Computed values

Compound	Space group	System	Theory	Remark	Result	lab value
Bi₂MnP₂I₂	R3̄m	-	DFT (LDA)	doubtful	density of states within about 0.2 eV of the Fermi level 0.350 states/eV per atom; spin polarisation near the Fermi level -15.03 %	-
FeMgCaH₆	F4̄3m	-	DFT-PBE	-	lowest optical phonon at the zone centre (negative if imaginary) 175.3 cm⁻¹	-
PtSnS₄	P2/m	+2% biaxial strain in the (001) plane, other dimensions held	GW (G₀W₀@PBE)	-	calculated smallest direct gap 1.939 eV	-
double perovskite WCdBa₂O₆	-	-	DFT-PBEsol	-	calculated band gap 3.04 eV	-
Zn2GeHfO6	R3	-	DFT (LDA)	-	calculated smallest direct gap 2.900 eV	-
GeSiO₄	Cmmm	-1.5% biaxial strain in the (001) plane	WC	-	calculated band gap 3.10 eV	-
Ge₈SSe₇	Cm	-	DFT (LDA)	-	hole mass (harmonic mean over directions) 0.392 m_e	-
B2 ZnAg	-	-	DFT-PBEsol	-	density 9.493 g/cm³; mean distance to the nearest neighbour 2.700 Å; lattice constant a 3.118 Å; mean distance from the Ag site to its 8 nearest neighbours 2.700 Å	a = 3.162 Å (CsCl type (B2))
cubic perovskite strontium titanate	-	+0.75% shear strain between [110] and [001]	rigid-ion Morse (force field)	without LO-TO splitting	top optical phonon 694 cm-1	unstrained SrTiO3 (cubic perovskite, Pm-3m): highest zone-centre phonon 544 cm⁻¹ (single crystal, 300 K, infrared ellipsometry)
Ga3Al	I4/mmm	at 16 GPa	DFT (LDA)	without LO-TO splitting	top optical phonon 279 cm-1	-
ScLaB₂Te₆	R3̄	-	AM05	-	hole mass (harmonic mean over directions) 0.377 m_e	-
GaIn₃Te₃Se	Immm	+2.4% uniaxial strain along [100], other dimensions held	DFT-r2SCAN	-	density of states within about 0.2 eV of the Fermi level 0.405 states/eV per atom; uniaxial stress, positive in tension 1.843 GPa	-